When orthorhombic GdRh5H4 (Cccm) is calculated with r²SCAN, the magnetic moment is 0.71 μ_B/atom.
In experiments on Cs2Cu2TiSe4 (P42/mcm), the volume is 27.08 Å³/atom (153 K, diffraction). When tetragonal Cs2Cu2TiSe4 (P4_2/mcm) is calculated with GGA-PBE, the atomic volume is 28.4 Å^3/atom.
When trigonal LiGaP2S6 (P312) is calculated with r2SCAN+rVV10, the magnetic moment is 0.00 μ_B/atom.
We ran r2SCAN+U on rhombohedral NiCrO2 (R-3m) and found that its formation energy is -1.57 eV per atom.